Within rev-vdW-DF2, S₂Se₃ [Cc] is found to have a hole eff. mass (directional harmonic avg.) of 1.374 m₀.

Ta₂NiAs (tantalum nickel arsenide) [P2₁/m] was studied in DFT (r2SCAN), where its distance from tantalum to the closest atom in its first coordination shell equals 2.575 angstrom and its maximum distance from Ta to its first-shell neighbors equals 3.105 angstrom.

Within DFT (LDA), CsReCl6 [R-3m] (at 3 GPa) is found to have a N(E) within ~0.2 eV of E_F of 0.620 states/eV per atom, a near-E_F spin polarization of 66.47 % and a maximum spin magnetic moment on a single atom of 1.417 μB.

Within DFT (PBEsol), the Ag-Al-In compound Ag₉Al₅In [R3] is found to have a volume of 18.1 Å³/atom.

zirconium trisulphide [Cmcm] was studied in optB86b-vdW, where its hole eff. mass (directional harmonic avg.) equals 1.128 m₀. As measured, ZrS3 (P21/m) has a hole mass of 0.87 m_e (along b, nano-ARPES).

Within RPA@r2SCAN, PtSSe [P6₃mc] is found to have a formation enthalpy of -0.42 eV per atom.

MgNiN [P4/mmm] was studied in DFT (PBEsol), where its calculated E_g equals 0.00 eV.

the Nb-Mo-W compound NbMo₅W₃ [Imm2] was studied in DFT (PBEsol), where its N(E) within ~0.2 eV of E_F equals 0.472 states/eV per atom.

BeOsSi (beryllium osmium silicide) [I4mm] was studied in DFT (PBEsol), where its Debye temperature (elastic) equals 623.1 K.

the La-Rh-Ag-In compound La₄RhAg₂In [R3̄m] (+3% biaxial strain in the (0001) plane, other dimensions held) was studied in DFT (PBEsol), where its N(E) within ~0.2 eV of E_F equals 0.827 states/eV per atom, its E_strained − E_unstrained equals 18.74 meV per atom and its mean in-plane stress (negative in compression) equals 3.618 GPa.

ordered In₀.₇₅Al₀.₂₅P [R3̄m] (+3% uniaxial strain along [0001], other dimensions held) was studied in DFT (LDA), where its calculated E_g equals 0.00 eV. In the lab, In0.75Al0.25P (alloy, P63mc) shows a band gap of 2.05 eV (nanostructure, 300 K, cathodoluminescence).

Within PBEsol+D3, Ag3Cu3P2S8 [P1] is found to have a calculated E_g^dir of 1.449 eV. Experiment gives Ag1.5Cu1.5PS4 (alloy, Pmn21) a band gap of 2.37 eV (diffuse reflectance).

Within LAK, TaAlN (tantalum aluminum nitride) [P4/nmm] is found to have a N(E) within ~0.2 eV of E_F of 0.415 states/eV per atom.

AsBa₂BiLi₂ [Amm2] was studied in hybrid DFT (HSE06), where its volume equals 30.2 Å³/atom.

Within DFT (r2SCAN), Na2IrF6 [P-31m] (at 2.5 GPa) is found to have a change in cell volume of -4.354 %.

Within DFT (PBEsol), lithium gallium disulfide [Pmn2₁] is found to have a ΔE relative to the I4̄2d configuration of 93.82 meV per atom.

BaGa₄O₇ (barium gallium oxide) [Pmn2₁] (+0.5% biaxial strain in the (001) plane) was studied in hybrid DFT (HSE06), where its a-axis lattice constant equals 13.33 angstrom, its lattice parameter b equals 5.331 angstrom, its unit cell dimension c equals 5.048 angstrom, its calculated density equals 4.890 g/cc, its average nearest-neighbour interatomic distance equals 1.884 angstrom and its distance from oxygen to the closest atom in its first coordination shell equals 1.809 angstrom.

BaLa₅O₈ (barium lanthanum oxide) [I4̄] was studied in DFT (r2SCAN), where its N(E) within ~0.4 eV of E_F equals 0.465 states/eV per atom.

Within DFT (LDA), scandium orthoaluminate [P6₃/mmc] is found to have a formation enthalpy of -3.25 eV per atom.

C₄SiTa₂Ti [P3m1] (P3m1 order with 10% unlike pairs) was studied in hybrid DFT (HSE06) (remark: doubtful: it includes the strain energy of another functional's geometry), where its relative energy taking the P3m1 atomic ordering with 40% unlike-species pairs as zero equals 0.241 meV per atom.

Within r2SCAN+rVV10, lead metastannate [C2/m] (+1.5% biaxial strain in the (001) plane) is found to have an a-axis lattice constant of 14.44 angstrom, a lattice parameter b of 3.298 angstrom, a unit cell dimension c of 7.480 angstrom, a calculated density of 8.009 g/cc, an average nearest-neighbour interatomic distance of 2.096 angstrom and a distance from tin to the closest atom in its first coordination shell of 2.034 angstrom. In the lab, unstrained PbSnO3 (phase not stated) shows a density of 8.1 g/cm³.

Within MACE-MPA-0 (machine-learned potential), Au₂BeSiTe₄ [I4̄2m] is found to have an isotropic shear modulus μ (Hill approximation) of 13.17 GPa, a polycrystalline Young's modulus (Hill) of 36.26 GPa, an elastic constant C11 of 62.14 GPa, an elastic constant C12 of 46.00 GPa, an elastic constant C13 of 41.59 GPa and an elastic constant C33 of 60.07 GPa.

As₂GaInORb₂ [Cm] (at 4 GPa) was studied in hybrid DFT (HSE06), where its calculated E_g^dir equals 2.019 eV.

MnGaAl3 [Imma] (no spin) was studied in DFT (PBEsol), where its a-axis lattice constant equals 4.876 angstrom, its lattice parameter b equals 9.642 angstrom, its unit cell dimension c equals 6.432 angstrom, its calculated density equals 4.516 g/cc and its average nearest-neighbour interatomic distance equals 2.433 angstrom.